Within PBEsol, intermetallic LaPt$_4$CuGa$_2$ [R$\bar{3}$m] is found to have a density of states within about 0.4 eV of the Fermi level of 0.425 states/eV per atom, a shear modulus (Hill average) of 38.18 GPa, a Young's modulus (Hill average) of 105.4 GPa, an elastic constant C11 of 233.3 GPa, an elastic constant C12 of 152.4 GPa and an elastic constant C13 of 95.80 GPa.

A Vac$_\text{Ge}^{0}$ center in zirconium tungsten germanide ZrWGe [Pnma] (24-atom simulation cell) was studied in rev-vdW-DF2, where its density of states within about 0.4 eV of the Fermi level equals 0.482 states/eV per atom.

A neutral Ni-on-Zn antisite (next to 1 Ni, 2 Y and 9 Zn) in YNiZn11 [P-1] (26-atom cell) was studied in MS1, where its density of states within about 0.4 eV of the Fermi level equals 0.390 states/eV per atom.

Within rev-vdW-DF2, a Li$_\text{Mg}$ center in intermetallic Mg$_4$NiCu [P4/mcc] (with 12.5% lithium) is found to have a density of states within about 0.4 eV of the Fermi level of 0.390 states/eV per atom.

trirutile O$_6$V$_2$W was studied in PBEsol, where its density of states within about 0.4 eV of the Fermi level equals 0.565 states/eV per atom, its spin polarisation near the Fermi level equals 45.89 % and its largest spin moment on one atom equals 1.283 μB. Experiment gives it an ordered moment of 0.9 μB (for V, neutron powder diffraction).

As$_2$PSc$_4$Se [P2/m] was studied in PBEsol, where its density of states within about 0.4 eV of the Fermi level equals 0.274 states/eV per atom.

Within PBEsol, Br$_2$Cl$_4$Cs$_2$Os [I4/mmm] is found to have a density of states within about 0.4 eV of the Fermi level of 0.459 states/eV per atom, a spin polarisation near the Fermi level of -84.61 % and a largest spin moment on one atom of 1.300 μB.

the palladium zinc phosphide Pd$_8$Zn$_2$P [P4/mmm] was studied in HSE06, where its density of states within about 0.4 eV of the Fermi level equals 0.418 states/eV per atom.

Within PBEsol, IrCo2Al4 [Cmmm] is found to have a density of states within about 0.4 eV of the Fermi level of 0.477 states/eV per atom, a shear modulus (Hill average) of 94.19 GPa, a Young's modulus (Hill average) of 239.2 GPa, a Poisson's ratio (Hill average) of 0.270, a longitudinal speed of sound in a polycrystal of 6.360 km/s and a transverse speed of sound in a polycrystal of 3.572 km/s.

A Bi$_\text{i}^{0}$ center in intermetallic CaSn$_2$Bi$_2$ [Cmcm] (30-atom simulation cell) was studied in LDA, where its density of states within about 0.4 eV of the Fermi level equals 0.505 states/eV per atom.

Hf$_2$S$_5$Sn$_2$Te$_3$ [Cm] was studied in HSE06, where its density of states within about 0.4 eV of the Fermi level equals 0.136 states/eV per atom.

Within r2SCAN, a Vac$_\text{Mo}^{0}$ center (site 3 of 4) in intermetallic TaW$_5$Mo$_3$ [P$\bar{1}$] (36-atom simulation cell) is found to have a density of states within about 0.4 eV of the Fermi level of 0.487 states/eV per atom.

A Br$_\text{F}$ center in lithium tungsten fluoride LiWF$_6$ [Fm$\bar{3}$m] (1 out of 24) was studied in SOGGA, where its density of states within about 0.4 eV of the Fermi level equals 0.975 states/eV per atom.

A Ca$_\text{Y}$ center in intermetallic Mg$_2$YAu [F$\bar{4}$3m] (1 out of 8) was studied in HSE06, where its density of states within about 0.4 eV of the Fermi level equals 0.412 states/eV per atom.

Within PBEsol, Zn substituting for In (site 2 of 4) in Ba2In5Ga3 [C222] (1 in 15) is found to have a density of states within about 0.4 eV of the Fermi level of 0.294 states/eV per atom.

Within r2SCAN+SOC, the indium bismuth telluride In$_4$BiTe$_3$ [I4/mmm] is found to have a density of states within about 0.4 eV of the Fermi level of 0.361 states/eV per atom.